At the AMSET without the carriers' screening of phonons (r²SCAN's bands fitted to HSE06's, with spin-orbit coupling) level, Cu₂Al₂Te₃Se [C2] shows a ratio of POP to total scattering rate for holes in the pristine crystal at T = 600 K of 96 %, a p-type power factor anisotropy at 600 K (AMSET, best-axis peak over worst-axis value at the same doping) of 1.2, a doping-optimised p-type AMSET power factor along the most favourable axis at 600 K of 22.0 μW/(cm K²), a p-type conductivity at p = 10¹⁹ cm⁻³ and 600 K (AMSET) of 53 S/cm and an AMSET-calculated mobility at 600 K for a hole concentration of 10¹⁹ cm⁻³ of 33 cm²/(V s).

At the r2SCAN level, stannite Cu₂CdSnTe₄ shows a G of 21 GPa and a Young's modulus of 54 GPa.

At the r2SCAN level, trirutile cobalt antimonate shows a highest magnetic moment on any atom of 2.56 μB, a magnetisation μ0M of 0.00 T and an energy gain of the FM state over the most stable alternative spin configuration of -6 meV per magnetic atom. In experiments on CoSb2O6 (P42/mnm), the ordered moment is 3.3 μB (powder, for Co, neutron diffraction).

At the r2SCAN level, Ba₂Ir₃O₈ [C2/m] shows a highest magnetic moment on any atom of 0.29 μB and a magnetisation μ0M of 0.00 T.

According to r2SCAN, Ni₃ZnB₂ [C2/m] has a B0 of 216 GPa.

At the derived from AMSET without the carriers' screening of phonons (r²SCAN's bands fitted to HSE06's, with spin-orbit coupling), and from the phonons' Boltzmann equation (r²SCAN) level, Cu2CdSiTe2S2 [C2] shows a figure of merit zT at 600 K and optimal hole doping, with κl scaled from its 300 K value of 0.323.

According to r²SCAN, from the Fermi surface, Ti4CN [Imma] has a ⟨ωp⟩ of 2.78 eV.

According to Boltzmann equation in r²SCAN+rVV10, YBi3S6 [P21/m] has a relative coherence contribution to the lattice thermal conductivity at room temperature (BTE, r2SCAN) of 15.71 %, a κL anisotropy (max/min) at room temperature from the r²SCAN phonon BTE of 3.25, a lowest principal lattice thermal conductivity at room temperature from the phonon Boltzmann equation with r2SCAN force constants of 0.85 W m⁻¹ K⁻¹, a ⟨Γ/ω⟩ (phonon BTE, r2SCAN, 300 K) of 3.14 % and an isotropically averaged lattice contribution to the thermal conductivity at room temperature (vdW-corrected r2SCAN) of 1.61 W m⁻¹ K⁻¹.

According to HSE06, Ba₃OsN₃ [P6₃/m] has a calculated direct band gap of 0.54 eV.

At the PBE0, of the electrons alone, at long wavelengths level, Ba₃Sc₄O₉ [R-3m] shows a n_max − n_min of 0.048 and a refraction index of 2.001.

According to r2SCAN, CdInPS [Pmn21] (temperature: 300) has a lattice thermal conductivity along the most conductive direction at room temperature (BTE, r2SCAN) of 16.42 W m⁻¹ K⁻¹, a r2SCAN-BTE orientationally averaged lattice thermal conductivity at room temperature in the isotopically pure limit of 14.95 W m⁻¹ K⁻¹, a Γ_4ph/Γ_total of heat-carrying phonons at room temperature (r2SCAN, BTE) of 24.3 %, a Λ at κ_cum/κL = 0.5 (r2SCAN phonon BTE, 300 K) of 209.8 nm, a κ_lat along the a axis at room temperature from the phonon Boltzmann equation in r2SCAN of 16.42 W m⁻¹ K⁻¹ and a BTE-calculated b-direction phonon thermal conductivity κph at room temperature in r2SCAN of 12.94 W m⁻¹ K⁻¹.

According to r²SCAN, with independent particles, LaCu₄Al [Cmmm] has a film extinction coefficient at 365 nm of 2.22 and a thin-film refractive index (n) at λ = 365 nm of 1.90.

According to r2SCAN, Y₆CN₂(001) [C2/m] has an E_surf of 1.06 J/m².

According to HSE06, Ba₂Cu₂S₃ [C2/m] has a calculated energy band gap of 2.10 eV.

According to r2SCAN, HfZr₃O [P-1] has a formation energy of -1.21 eV/atom.

At the r2SCAN level, PdTe₅(0001) [P-3m1] shows an E_vac − EF of 4.42 eV.